Calculated properties

According to PBEsol, a slab model of the (110) surface of VPt₈ (about 12 Å thick, with Ni for the outermost Pt) has a net moment of 0.04 μB/atom.

At the HSE06 level, neutral nitrogen in an interstitial position in Ta₃Ni [Pm3̄n] (32-atom cell) shows a density of states within about 0.4 eV of the Fermi level of 0.660 states/eV per atom.

According to PET-OMAD-S (machine-learned potential), NbV₂W₃Mo₆ [Cmmm] has a lowest optical phonon at the zone centre (negative if imaginary) of 101.9 cm⁻¹.

At the rev-vdW-DF2 level, a free-standing 2D crystal of tungsten telluride (WTe₂) [P6̄m2] (2 layers) shows a theoretical smallest direct gap of 0.984 eV.

According to HISS, neutral titanium on the tellurium site (site 4 of 5) in HfTi₄Te₁₀ [P3̄m1] (45-atom cell) has a density of states within about 0.4 eV of the Fermi level of 0.377 states/eV per atom.

According to B3PW91, cadmium replacing beryllium in beryllia (BeO) [P4₂/mnm] (1 in 32) has a theoretical widest gap near the Fermi level of 7.941 eV and a theoretical gap between filled and empty levels of 7.941 eV. Measurements on undoped BeO (wurtzite, P63mc) find a band gap of 10.6 eV.

According to HSE06, the (110) surface of Ba3Mg4La [P4/mmm] (8.8 Å film) has a work function of 2.65 eV.

At the PBEsol level, the (110) surface of SrMoF6 [I4/m] (4.3 Å film) shows a surface energy of 0.28 J/m2.

At the PBEsol level, neutral aluminum on the arsenic site in aluminum arsenide (AlAs) (54-atom cell) shows a net spin moment of the cell of 2 μB and a largest spin moment on one atom of 0.197 μB.

According to HSE06, a neutral tellurium vacancy in a sheet of zirconium monotelluride (ZrTe) (36-atom cell) (remark: doubtful) has an ionization energy of 3.94 eV.

According to MS0, Sr5Bi2O2 [P4/mmm] has an energy of formation of -1.80 eV/atom.

According to BEEF-vdW, Rb₂NaRuF₆ [Fm3̄m] has a theoretical band gap of 0.00 eV.

At the HSE06 level, a neutral palladium vacancy (site 4 of 5) in ZrPd₁₄Sn [P4/mmm] (32-atom cell, from the pure elements) (remark: doubtful: it includes the strain energy of another functional's geometry) shows a defect formation energy of 1.15 eV.

At the SCAN+rVV10 level, neutral antimony on the phosphorus site in Sr₄SbP₂ [I4̄2d] (28-atom cell, from the pure elements) (remark: doubtful: it includes the strain energy of another functional's geometry) shows a defect formation energy of 0.15 eV.

According to HSE06, RbTlAu₂I₄(0 1 0) surface [I222] (12.8 Å film) has an ionization energy of 6.44 eV.

According to HSE06, CsRbHg₃Sn₂S₈ [P1] (remark: doubtful: it relaxed to a cell whose proportions differ from the given one's by over 8%) has an energy of formation of -0.62 eV/atom.

According to PBEsol, NaGeBiTe3 [P3m1] has a theoretical band gap of 0.82 eV.

At the r²SCAN+D3(BJ)-ATM level, Mg substituting for Cd in CdZn3O4 [Pmn21] (1 in 4) shows a theoretical widest gap near the Fermi level of 1.032 eV and a theoretical gap between filled and empty levels of 1.032 eV. In the lab, CdZn3O4 (alloy, P63mc) shows a band gap of 2.46 eV (film, near-band-edge luminescence).

At the HSE06 level, Zn3Al2Se6 [R3] shows a theoretical widest gap near the Fermi level of 2.805 eV and a theoretical gap between filled and empty levels of 2.805 eV.

According to PBEsol, neutral strontium on the lanthanum site in SrLaCu₂As₂ [P3̄m1] (24-atom cell) has a density of states within about 0.4 eV of the Fermi level of 0.355 states/eV per atom.

According to EAM (force field), the (010) surface of Co2Pt6Ni [Fmmm] (11.2 Å film) has a surface energy of 2.52 J/m2.

At the MS-B86bl level, bismuth replacing cobalt in Mn₂CoGe [F4̄3m] (1 in 8) (remark: doubtful: it includes the strain energy of another functional's geometry) shows a substitution energy of 1.98 eV.

According to DD-RSH-CAM, Ca substituting for Zr in monoclinic ZrO2 [P21/c] (1 in 8) (remark: doubtful) has a theoretical widest gap near the Fermi level of 3.117 eV. In the lab, undoped ZrO2 (P21/c) shows a band gap of 5.5 eV.

According to HSE12s, Sc₃Rh(0 1 0) surface [Pnma] (8.4 Å film) has a theoretical band gap of 0.00 eV. When bulk Sc3Rh (phase not stated) is measured, the band gap is 0 eV (a metal, no gap).

According to HSE06, the (100) surface of RbLiWO4 [I-4] (11.5 Å film) has an ionization energy of 7.63 eV.

According to PBEsol, neutral copper on the magnesium site (site 2 of 2) in Mg₂Cu [Fddd] (36-atom cell, Cu-rich) has a defect formation energy of 0.33 eV.

According to PBEsol, NaHg₂GaO₄ [I4̄2m] has a lattice constant a of 5.247 Å, a density of 7.573 g/cm³, a mean distance to the nearest neighbour of 2.018 Å and a mean distance from Hg to its 4 nearest neighbours of 2.252 Å.

At the DD-RSH-CAM level, indium replacing silicon (site 1 of 2) in kyanite (Al₂SiO₅) (1 in 4) shows a theoretical gap between filled and empty levels of 5.179 eV, a net spin moment of the cell of 1 μB and a largest spin moment on one atom of 0.573 μB.

At the PBEsol level, MgRhSi₂ [Cmcm] shows a volume of 15.0 Å³/atom.

At the HSE06 level, Y₂PdGa(1 1 0) surface [P4/mmm] (4.9 Å film) (remark: doubtful) shows a density of states within about 0.2 eV of the Fermi level of 0.923 states/eV per atom.

According to mBEEF, Li substituting for Ag in Mg13Ag2 [P-1] (1 in 6) (remark: doubtful) has a density of states within about 0.4 eV of the Fermi level of 0.335 states/eV per atom.

According to r2SCAN, iridium monoboride (IrB) [P4/nmm] has a lattice constant a of 2.861 Å, a lattice constant c of 5.219 Å, a density of 15.78 g/cm³, a mean distance to the nearest neighbour of 2.074 Å and a shortest distance between two atoms of 2.023 Å.